First-principles data

| Compound | Space group | Case | measured | Method | Cell volume per atom [A^3/atom] |
|---|---|---|---|---|---|
| CuSeO4 | Cmcm | - | - | MACE-MPA-0 (machine-learned potential) | 13.0 |
| ZnHgSeTe | P2 | (001) biaxial strain, ε = +3% | - | DFT (PBEsol) | 25.9 |
| SnSi2C3 | P3m1 | (0001) biaxial strain, ε = -3% | - | revTPSS | 11.9 |
| omega-titanium | - | - | Ti (P63/mmc): volume 17.64 Å³/atom (diffraction) | DFT (PBEsol) | 16.5 |